1. ZrHf3Se8 (P-4m2): r2SCAN theoretical widest gap near the Fermi level 0.326 eV, theoretical gap between filled and empty levels 0.326 eV
2. zinc metasilicate (ZnSiO<sub>3</sub>) (Imm2), point defect P<sub>O</sub> (site 3 of 4), 1/30 substitution: HSE06@PBE theoretical widest gap near the Fermi level 1.636 eV, theoretical gap between filled and empty levels 1.636 eV, net spin moment of the cell 1 μB, largest spin moment on one atom 0.251 μB
3. LaRbS2 (R-3m, no. 166): r2SCAN theoretical widest gap near the Fermi level 2.979 eV, theoretical gap between filled and empty levels 2.979 eV; vs experimental value: LaRbS2 (R-3m): band gap = 3.84 eV (doped, band edge in photoluminescence excitation)
4. 3C-carborundum (F-43m), point defect In<sub>Si</sub>, 1/16 substitution: LDA theoretical widest gap near the Fermi level 1.390 eV, theoretical gap between filled and empty levels 0.000 eV; vs experimental value: undoped SiC (β (cubic, diamond-type), F-43m): band gap = 2.2 eV
5. Mg6As2BiSb (C2), neutral As vacancy (site 1 of 2), 30-atom cell: PBEsol (remark: doubtful: the moment doesn't fit the electron count, so bands are partly filled on this k-mesh) theoretical widest gap near the Fermi level 0.237 eV, theoretical gap between filled and empty levels 0.000 eV
6. θ-aluminum(III) oxide, point defect v<sub>O</sub><sup>0</sup> (site 2 of 3), 30-atom supercell: PBE theoretical widest gap near the Fermi level 3.687 eV, theoretical gap between filled and empty levels 3.687 eV; vs experimental value: undoped Al2O3 (θ, C2/m): band gap = 7.4 eV
7. WSSe (P-6m2): GLLB-SC theoretical widest gap near the Fermi level 1.190 eV, theoretical gap between filled and empty levels 1.190 eV; vs experimental value: WSSe (P3m1): optical gap = 1.84 eV (film, 1 layer, photoluminescence band centre)
8. YSc<sub>2</sub>In<sub>2</sub>N<sub>5</sub> (R3m): HSE06 theoretical widest gap near the Fermi level 1.770 eV, theoretical gap between filled and empty levels 1.770 eV
9. W<sub>3</sub>MoS<sub>6</sub>Se<sub>2</sub> (Cm), point defect S<sub>Se</sub><sup>0</sup> (next to 3 W), 36-atom supercell: GFN1-xTB (tight binding) theoretical widest gap near the Fermi level 1.463 eV, theoretical gap between filled and empty levels 1.463 eV
10. TiSn<sub>2</sub>S<sub>3</sub>Se<sub>3</sub> (P3m1), point defect Se<sub>S</sub><sup>0</sup> (site 2 of 3), 36-atom supercell: HSE03 theoretical widest gap near the Fermi level 0.762 eV, theoretical gap between filled and empty levels 0.762 eV
11. Ba2Zr7O16 (R-3), Hf substituting for Zr (6-fold site), 1 in 7: HSE06@PBE theoretical widest gap near the Fermi level 5.730 eV, theoretical gap between filled and empty levels 5.730 eV
12. Sn<sub>2</sub>GeSiO<sub>8</sub> (Cmm2), point defect v<sub>O</sub><sup>0</sup> (site 4 of 4), 24-atom supercell: HSE06@PBE theoretical widest gap near the Fermi level 2.517 eV, theoretical gap between filled and empty levels 2.517 eV